Computed values

Fe31 Si12 [P321, #150]
functional: r2SCAN
mean Bader charge (Fe): 0.11 e
mean Bader charge (Si): -0.29 e

Br6 Ga1 In2 Pu1 [R3, #146]
functional: r2SCAN+rVV10
magnetisation: 0.17 T

Ga3 Mg1 Pt4 Y2 [P$\bar{4}$m2, #115]
functional: r2SCAN
mean Bader basin volume (Y): 15.5 Å³
mean Bader basin volume (Mg): 5.7 Å³
mean Bader basin volume (Pt): 25.9 Å³
mean Bader basin volume (Ga): 15.0 Å³

cubic GdCu$_{5}$
functional: r2SCAN
volume: 14.3 Å³/atom
expt.: GdCu5 (P6/mmm): volume 15.02 Å³/atom (diffraction)